Calculated properties

Compound & Space group & Case & Method & Remark & Result & expt. \\
\hline
trigonal TaZrHfSe$_6$ & #156 & Nb substituting for Ta (Nb$_\text{Ta}$), 1 of 4 replaced & r²SCAN+D3(BJ) & - & lattice parameter a 3.677 Å; lattice parameter c 18.59 Å; mean dopant–neighbour distance over the 6 closest atoms 2.645 Å; volumetric strain based on volume per atom 0.069 % & - \\
La4In2O & I4/mmm & - & r2SCAN meta-GGA & - & lattice parameter a 4.928 Å; lattice parameter c 17.46 Å & - \\
MoAl$_4$ & No. 8 & substitutional Bi on the Al site (site 4 of 7), site fraction 1/24 & r2SCAN meta-GGA & - & lattice parameter a 5.265 Å; unit cell dimension b 17.91 Å; lattice parameter c 5.259 Å; mean dopant–neighbour distance over the 10 closest atoms 2.938 Å; volumetric strain based on volume per atom 2.771 % & - \\
Zr3ZnIn2 & P4/mmm & - & r2SCAN meta-GGA & - & lattice parameter a 3.120 Å; lattice parameter c 12.76 Å; density ρ 7.605 g/cm³; average nearest-neighbour interatomic distance 3.008 Å; minimum distance between any two atoms 2.896 Å & - \\
tetragonal Hf$_3$GeO$_8$ & #121 & Sc substituting for Hf (Sc$_\text{Hf}$) (8-fold site), 1 of 12 replaced & r2SCAN meta-GGA & - & lattice parameter a 4.988 Å; lattice parameter c 10.44 Å; mean dopant–neighbour distance over the 8 closest atoms 2.225 Å; volumetric strain based on volume per atom 0.142 % & - \\
orthorhombic LiSb$_3$O$_4$Cl$_2$ & #38 & Mg substituting for Sb (Mg$_\text{Sb}$) (site 1 of 3), 1 of 9 replaced & r2SCAN meta-GGA & - & lattice parameter a 5.307 Å; unit cell dimension b 5.234 Å; lattice parameter c 11.80 Å; mean dopant–neighbour distance over the 4 closest atoms 2.137 Å; volumetric strain based on volume per atom -0.866 % & - \\
trigonal Ti$_4$ZrS$_{10}$ & #164 & Se substituting for S (Se$_\text{S}$) (site 3 of 5), 1 of 30 replaced & r²SCAN+D3(BJ) & - & lattice parameter a 3.468 Å; lattice parameter c 28.65 Å; mean dopant–neighbour distance over the 3 closest atoms 2.559 Å; volumetric strain based on volume per atom 0.501 % & - \\
rhombohedral AlZnAsS & #160 & - & r2SCAN meta-GGA & - & lattice parameter a 3.932 Å; lattice parameter c 19.07 Å & - \\
orthorhombic SnPd$_2$SrAs & #67 & Pb substituting for As (Pb$_\text{As}$), 1 of 6 replaced & r2SCAN meta-GGA & - & lattice parameter a 6.622 Å; unit cell dimension b 6.667 Å; lattice parameter c 10.11 Å; mean dopant–neighbour distance over the 4 closest atoms 2.765 Å; volumetric strain based on volume per atom 1.801 % & - \\
rhombohedral TiMn$_2$CoO$_6$ & #146 & - & r2SCAN meta-GGA & - & lattice parameter a 5.010 Å; lattice parameter c 13.93 Å & - \\
tetragonal ZnPdYGe$_2$ & #119 & - & r2SCAN meta-GGA & - & lattice parameter a 4.095 Å; lattice parameter c 10.72 Å & - \\
monoclinic AlGaIrCa & #12 & - & r2SCAN meta-GGA & - & lattice parameter a 10.60 Å; unit cell dimension b 4.160 Å; lattice parameter c 7.151 Å; density ρ 6.932 g/cm³; average nearest-neighbour interatomic distance 2.620 Å; conventional unit cell angle β 90.67 degrees & - \\
trigonal VMnTlCl$_6$ & #149 & - & r2SCAN meta-GGA & doubtful: the run may have ended in a false, metastable or unconverged electronic or spin state & lattice parameter a 6.393 Å; lattice parameter c 7.043 Å & - \\
zircon (ZrSiO$_4$) & - & C substituting for Si (C$_\text{Si}$), 1 of 6 replaced & r2SCAN meta-GGA & - & lattice parameter a 6.605 Å; lattice parameter c 5.903 Å; mean dopant–neighbour distance over the 4 closest atoms 1.422 Å; volumetric strain based on volume per atom -2.090 % & - \\
Mg4RhGa & I4/mcm & - & r2SCAN meta-GGA & - & lattice parameter a 6.510 Å; lattice parameter c 10.82 Å & - \\
Pb7S3SeTe3 & Cm & Au substituting for Pb (site 4 of 7), 1 in 21 & r2SCAN meta-GGA & - & lattice parameter a 7.756 Å; unit cell dimension b 4.405 Å; lattice parameter c 24.94 Å; mean dopant–neighbour distance over the 6 closest atoms 2.854 Å; volumetric strain based on volume per atom -0.216 % & - \\
AgSnAsTe3 & P21/m & Ga substituting for Sn, 1 in 4 & r2SCAN meta-GGA & - & lattice parameter a 8.761 Å; unit cell dimension b 4.107 Å; lattice parameter c 9.937 Å; mean dopant–neighbour distance over the 10 closest atoms 3.402 Å; volumetric strain based on volume per atom -1.218 % & - \\
trigonal SnZrHf & #157 & Na substituting for Hf (Na$_\text{Hf}$), 1 of 9 replaced & r2SCAN meta-GGA & - & lattice parameter a 7.778 Å; lattice parameter c 3.892 Å; mean dopant–neighbour distance over the 4 closest atoms 2.816 Å; volumetric strain based on volume per atom 0.258 % & - \\
rhombohedral AgRhF$_6$ & #148 & Sb substituting for Ag (Sb$_\text{Ag}$), 1 of 4 replaced & r2SCAN meta-GGA & - & lattice parameter a 5.096 Å; lattice parameter c 14.61 Å; mean dopant–neighbour distance over the 6 closest atoms 2.186 Å; volumetric strain based on volume per atom 2.840 % & - \\
Ga5AlP4As2 & Cm & - & r2SCAN meta-GGA & - & lattice parameter a 6.766 Å; unit cell dimension b 11.72 Å; lattice parameter c 6.768 Å & - \\
tetragonal Bi$_2$TmO$_4$Cl & #123 & - & GGA-PBEsol & - & lattice parameter a 3.824 Å; lattice parameter c 8.841 Å & a = 3.833, c = 8.868 Å (diffraction) \\
triclinic InBiSb$_6$Te$_{12}$ & #1 & - & r²SCAN+D3(BJ) & - & lattice parameter a 4.294 Å; unit cell dimension b 7.421 Å; lattice parameter c 20.68 Å & - \\
monoclinic HgAg$_2$SiS$_3$Se & #8 & Al substituting for Si (Al$_\text{Si}$), 1 of 4 replaced & r2SCAN meta-GGA & - & lattice parameter a 8.095 Å; unit cell dimension b 7.867 Å; lattice parameter c 7.092 Å; mean dopant–neighbour distance over the 4 closest atoms 2.286 Å; volumetric strain based on volume per atom 0.479 % & - \\
tetragonal LaBaSb & #139 & Sn substituting for Sb (Sn$_\text{Sb}$), 1 of 10 replaced & r2SCAN meta-GGA & - & lattice parameter a 5.017 Å; lattice parameter c 18.53 Å; mean dopant–neighbour distance over the 9 closest atoms 3.540 Å; volumetric strain based on volume per atom 0.568 % & - \\
Pt3Al & P4/mbm & As substituting for Al, 1 in 8 & r2SCAN meta-GGA & - & lattice parameter a 5.490 Å; lattice parameter c 7.886 Å; mean dopant–neighbour distance over the 10 closest atoms 2.709 Å; volumetric strain based on volume per atom 0.736 % & - \\
orthorhombic OsPuB$_4$ & #65 & - & GGA-PBEsol & not the ground state & lattice parameter a 7.326 Å; unit cell dimension b 9.385 Å; lattice parameter c 3.490 Å; density ρ 13.22 g/cm³; average nearest-neighbour interatomic distance 1.981 Å; average bond length from Os to its 10 closest atoms 2.322 Å & - \\
cubic RuScBa$_2$O$_6$ & #225 & - & r2SCAN meta-GGA & not the ground state & lattice parameter a 8.142 Å & a = 8.121 Å (powder, combined neutron and synchrotron X-ray Rietveld refinement) \\
SiGe & P63mc & V substituting for Si (site 1 of 3), 1 in 18 & r2SCAN meta-GGA & - & lattice parameter a 3.910 Å; lattice parameter c 19.50 Å; mean dopant–neighbour distance over the 4 closest atoms 2.462 Å; volumetric strain based on volume per atom 1.000 % & - \\
Ca2BiS & R-3m & - & r2SCAN meta-GGA & - & lattice parameter a 4.080 Å; lattice parameter c 23.19 Å & - \\
monoclinic Al$_5$InSb$_6$ & #6 & - & r2SCAN meta-GGA & - & lattice parameter a 7.633 Å; unit cell dimension b 4.419 Å; lattice parameter c 10.79 Å & - \\
rhombohedral Ti$_8$C$_4$N & #166 & - & GGA-PBEsol & - & lattice parameter a 6.057 Å; lattice parameter c 14.58 Å & - \\
Ru2Al3 & I4/mmm & - & r2SCAN meta-GGA & - & lattice parameter a 3.078 Å; lattice parameter c 14.27 Å & - \\